tetragonal MnPtAs (P4/nmm) / GGA-PBE / crystal density: 10.89 g/cm^3 / E_compound − E_competing phases: 324 meV per atom / E_coh per atom: 4.25 eV/atom / DOS at the Fermi level: 0.40 per eV per atom
trigonal Rb2NaRuCl6 (P-3m1) / r2SCAN+rVV10 / E_form: -1.71 eV/atom
monoclinic NaCr2O4 (C2/m) / r2SCAN meta-GGA / maximum local magnetic moment: 2.25 μ_B / saturation magnetisation μ_0M_s: 0.81 T / energy gain of the FM state over the most stable alternative spin configuration: 4 meV per magnetic atom
LiPd3 (Pm-3m) / r2SCAN meta-GGA / mean atomic volume: 14.2 A^3/atom
MnSb2F12 (P-1) / r2SCAN+U+rVV10 / maximum local magnetic moment: 4.28 μ_B / saturation magnetisation μ_0M_s: 0.00 T / energy gain of the FM state over the most stable alternative spin configuration: -2 meV per magnetic atom
triclinic CaAl2SiO6 (P-1) / r2SCAN meta-GGA / crystal density: 3.43 g/cm^3 / E_compound − E_competing phases: 18 meV per atom / E_coh per atom: 6.39 eV/atom [expt.: CaAl2SiO6 (CaTs pyroxene, monoclinic, C2/c): density = 3.43 g/cm³]
tetragonal Ca9Si3Sb2 (I-4m2) / r2SCAN meta-GGA / mean atomic volume: 33.9 A^3/atom
tetragonal SnSb3 (P-4m2) / r2SCAN meta-GGA / crystal density: 6.96 g/cm^3 / E_compound − E_competing phases: 138 meV per atom / E_coh per atom: 2.59 eV/atom / DOS at the Fermi level: 0.51 per eV per atom
monoclinic Li2CuHfO4 (C2/m) / r2SCAN meta-GGA / crystal density: 6.46 g/cm^3 / E_coh per atom: 5.50 eV/atom
L21 MgNi2Sn, compare: unasked / GGA-PBEsol / PBEsol equilibrium volume: 14.13 A^3/atom / formation energy calculated with the PBEsol functional: -0.292 eV/atom [expt.: volume = 14.17 Å³/atom (diffraction)]
tetragonal Rb2BaSnTe4 (I-42m) / r2SCAN+rVV10 / crystal density: 4.98 g/cm^3 / E_compound − E_competing phases: 12 meV per atom / E_coh per atom: 3.32 eV/atom
orthorhombic NaBaVS4 (Ama2) / GGA-PBE / crystal density: 2.93 g/cm^3 / E_compound − E_competing phases: 18 meV per atom / E_coh per atom: 4.26 eV/atom